ErGa2 (P6/mmm): theory against experiment

### Volume
| source | value | notes |
|---|---|---|
| PBEsol | 19.43 Å³/atom | calculated |
| PBE | 20.6 Å³/atom | calculated |
| r²SCAN | 20.17 Å³/atom | calculated |
| measured | 20.66 Å³/atom | diffraction |
| measured | 20.26 Å³/atom | diffraction |

### Lattice constant a
| source | value | notes |
|---|---|---|
| PBEsol | 4.362 Å | calculated |
| measured | 4.23 Å | diffraction |
| measured | 4.18 Å | diffraction |

### Lattice constant c
| source | value | notes |
|---|---|---|
| PBEsol | 3.527 Å | calculated |
| measured | 4 Å | diffraction |